Computed values

tetragonal SrTaNO<sub>2</sub> [I4cm], yttrium incorporated on the strontium sublattice, 1 out of 8 by HSE => theoretical largest E<sub>g</sub> near the Fermi energy 2.484 eV, theoretical HOMO-LUMO gap 0.000 eV [expt.: undoped SrTaNO2 (tetragonal perovskite, I4/mcm): band gap 2.1 eV (powder, diffuse reflectance)]
orthorhombic Sr<sub>8</sub>BiSb<sub>3</sub>O<sub>2</sub> [Amm2] by GGA-PBEsol => formation energy from the elements -1.60 eV per atom
Ba2LaRuO6 [P-1], cobalt incorporated on the ruthenium sublattice (CoRu), substitution level 1/4 by HISS (remark: not the ground state) => theoretical HOMO-LUMO gap 1.986 eV, M<sub>tot</sub> per cell 11 μ_B, highest spin moment of any atom 2.105 μ_B
tetragonal Zr<sub>2</sub>TiPd<sub>5</sub> [I4/mmm] by r2SCAN+D3(BJ) => cell volume per atom 16.6 Å³ per atom
monoclinic Ca<sub>2</sub>MnV<sub>2</sub>O<sub>8</sub> [C2/m] by r²SCAN => magnetic moment per atom 0.38 Bohr magnetons per atom
ThIrSi3 [I4mm] by HSE => DOS near E<sub>F</sub> (about ±0.2 eV) 0.291 states/eV per atom
tetragonal NiAu [P4/nmm], (001) surface plane, film 13.9 angstroms in thickness by GGA-PBEsol => magnetic moment per atom 0.26 Bohr magnetons per atom
orthorhombic Cs<sub>2</sub>AgCuBrCl<sub>5</sub> [Fmm2] by LDA (remark: doubtful: it includes the strain energy of another functional's geometry) => Cs<sub>2</sub>AgCuBr<sub>6</sub>–Cs<sub>2</sub>AgCuCl<sub>6</sub> mixing energy (I4/mmm endmembers as reference) -0.686 meV per atom
tetragonal Ti<sub>2</sub>Pt<sub>2</sub>InSb [I-42d] by BLYP (remark: doubtful: it includes the strain energy of another functional's geometry) => formation energy from the elements -0.73 eV per atom
tetragonal BaPd<sub>4</sub>Bi<sub>2</sub> [P4<sub>2</sub>/mnm], cadmium incorporated on the bismuth sublattice, 1 out of 8 by r²SCAN => lattice constant a 8.558 Å, lattice constant c 4.232 Å, ⟨d<sub>NN</sub>⟩ (dopant site, 6-fold coordination) 2.786 Å, relative change in mean atomic volume -1.221 %
tetragonal Sc<sub>2</sub>Cu<sub>2</sub>Bi [P4/mbm], (101) surface plane, film 5.0 angstroms in thickness by r²SCAN => mean nearest-neighbour (NN) spacing 2.562 Å, separation of the film's two opposite outermost atomic planes 4.084 Å, shortest nearest-neighbor distance 2.380 Å
rhombohedral ordered Ga<sub>0.6</sub>Al<sub>0.4</sub>P<sub>0.8</sub>Sb<sub>0.2</sub> [R3m] by GGA-PBEsol => cell volume per atom 21.8 Å³ per atom
tetragonal Ti<sub>5</sub>In<sub>2</sub>Sn [I4/mmm], (100) surface plane, film 4.1 angstroms in thickness by GGA-PBEsol => E<sub>surf</sub> 1.58 J m⁻²
orthorhombic Ti<sub>3</sub>MoSi<sub>4</sub> [Cmc2<sub>1</sub>] by HSE (remark: doubtful: it includes the strain energy of another functional's geometry) => formation energy from the elements -0.68 eV per atom
trigonal AuAg<sub>8</sub>In<sub>3</sub> [P3m1] by GGA-PBEsol (remark: doubtful) => DOS near E<sub>F</sub> (about ±0.4 eV) 0.244 states/eV per atom
orthorhombic Cr<sub>2</sub>B [Fddd], (010) surface plane, film 7.3 angstroms in thickness by GGA-PBEsol => vacuum work function 4.06 eV [expt.: Cr2B (Fddd): work function 2.46 eV (extrapolated to 0 K from linear high-temperature dependence)]
Cs2InBr2Cl3 [Fmm2] by r²SCAN => cell volume per atom 38.7 Å³ per atom
orthorhombic CuAsSe [Pnma] by GGA-PBEsol => cell volume per atom 21.0 Å³ per atom [expt.: CuAsSe (Pbcn): volume 21.29 Å³/atom (diffraction)]
monoclinic ScInLa<sub>2</sub>Se<sub>6</sub> [Pm] by GGA-PBEsol (remark: doubtful: the cell and its end members may not have kept one structure) => ScLaSe<sub>3</sub>–InLaSe<sub>3</sub> mixing energy (P21/m endmembers as reference) 24.37 meV per atom
CsTeSe3 [P21/c], (001) surface, 19.6 Å film by r²SCAN => conduction band minimum below the vacuum level 3.11 eV
monoclinic FeIr<sub>2</sub> [C2/m] by GGA-PBEsol (remark: not the ground state) => lattice constant a 9.641 Å, b-axis lattice constant 2.684 Å, lattice constant c 6.244 Å, D<sub>calc</sub> 18.71 g/cm^3, mean nearest-neighbour (NN) spacing 2.579 Å, interaxial angle β in the conventional cell 104.7 degrees
WTiO4 [I41md], (110) surface, 4.7 Å film by PBEsol+DMFT => highest long-lived on-site d-electron moment in the paramagnetic (PM) phase 0.206 μ_B, instantaneous d-shell moment (maximum over sites) 1.261 μ_B, effective mass enhancement 1.142
tetragonal HfTe [P4/nmm], bismuth incorporated on the hafnium sublattice, 1 out of 16 by HSE06+D3(BJ) (remark: doubtful: it relaxed to a cell whose proportions differ from the given one's by over 8%) => energy of substitution 2.41 eV
monoclinic In<sub>2</sub>B<sub>2</sub>As<sub>3</sub>Sb [Cm] by MACE-MPA-0 (machine-learned potential) (remark: doubtful: it relaxed to a cell whose proportions differ from the given one's by over 8%) => wavenumber of the lowest-lying optical phonon at the Brillouin zone centre (negative if imaginary) 36.81 cm⁻¹